Simulation summary

crystal; symmetry; case; theory; remark; result; measured
ZrB₁₂ (zirconium dodecaboride); Fm3̄m, #225; (001)-plane biaxial strain: +1%; GGA-PBEsol; -; "DOS near EF (about ±0.4 eV) 0.102 states/eV per atom; total energy per atom referenced to zero strain 2.493 meV per atom; average in-plane normal stress (+ tensile, − compressive) 5.134 GPa"; -
Ga₆AlN₂As₅; Cm, #8; -; r²SCAN; -; computed smallest direct gap 0.456 eV; -
Lu₂NbVO₈; C2, #5; external pressure of 1.5 GPa; GGA-PBEsol; -; "a-axis length 7.001 Å; cell parameter along the b axis 10.80 Å; c 4.976 Å; crystal density 7.539 g/cc; ⟨dNN⟩ 1.873 Å; shortest Lu–neighbor distance in the first coordination shell 2.222 Å"; -
SrZnSi; P6̄m2, #187; -; GGA-PBEsol; -; average volume per atom 23 Å3/atom; -
IrCo₃Ru; R3m, #160; -; GGA-PBEsol; doubtful; total magnetic moment per atom 0.7 Bohr magnetons per atom; -
Ca₄Rh₂Au₂CN; I4/mmm, #139; -; r2SCAN+SOC; doubtful: it includes the strain energy of another functional's geometry; formation energy per atom -0.7 eV per atom; -
In2B3N4As; Imm2; +1.5% biaxial strain in the (001) plane; r2SCAN+D3(BJ); -; average volume per atom 12 Å3/atom; -
Cr3Si-type V₃Pt; -; (001)-plane biaxial strain: -2%; LDA; -; DOS near EF (about ±0.2 eV) 1.391 states/eV per atom; -
Mn₂Fe₅Ni; P4mm, #99; -; rev-vdW-DF2; -; computed Eg 0.0 eV; -
Mg8SeTe7; Fmm2; +1.5% biaxial strain in the (100) plane; r2SCAN+D3(BJ); -; hole eff. mass (directional harmonic avg.) 0.715 m0; -
Fe₅Ni₆Ga; C2/m, #12; -; GGA-PBEsol; -; "DOS near EF (about ±0.4 eV) 0.820 states/eV per atom; spin polarization P close to the Fermi level -35.33 %; largest local magnetic moment (spin contribution) 2.549 μB"; -
LaF₂I; R3̄m, #166; -; r2SCAN+D3(BJ); -; average volume per atom 22 Å3/atom; -
Ga₂Te₂ClBr; P1̄, #2; P1̄-ordered, unlike-pair fraction 50%; rVV10; -; effective mass of electrons 0.33 m0; -
Fe₂Cu₃Ge; P6₃/mmc, #194; -; OFR2; -; formation energy per atom 0.2 eV per atom; -
ScOF (scandium oxyfluoride); R3̄m, #166; -; r2SCAN-L; -; computed Eg 4.5 eV; -
RhMnNi₂Se₈; C2/m, #12; -; HSE; not the ground state; total magnetic moment per atom 0.2 Bohr magnetons per atom; -
CrS (chromium(II) sulfide); P6₃/mmc, #194; -; GGA-PBEsol; not the ground state; computed Eg 0.0 eV; -
NbWS4; R3m; -; PET-MAD-S 1.6 (machine-learned potential); doubtful: it includes the strain energy of another functional's geometry; formation energy per atom -1.1 eV per atom; -
CdI2-type hafnium diselenide; -; [112̄0], [11̄00] shear strain component = +3.38%; GW (G0W0 from HSE06); -; computed Eg 1.3 eV; unstrained HfSe2 (P-3m1): band gap 1.1 eV
C₂H₉N₄O₄As; Cc, #9; -; PET-MAD-S 1.6+D3(BJ) (machine-learned potential); -; average volume per atom 9 Å3/atom; -
YNiAl₄Si₂; R3̄m, #166; -; PET-OMat-S (machine-learned potential); -; lowest optical-branch frequency at the BZ center (negative for an imaginary mode) 90.08 1/cm; -
VMnFeGa; P4̄3m, #215; -; r²SCAN; doubtful: the run may have ended in a false, metastable or unconverged electronic or spin state; average volume per atom 13 Å3/atom; -
Pb2AlNbO6; Fm-3m; -; GLLB-SC; -; effective mass of electrons 0.74 m0; -
C₂₂I₁₄; C2/m, #12; -; rVV10; without LO-TO splitting; highest phonon wavenumber at q = 0 (without LO–TO splitting) 2109 1/cm; -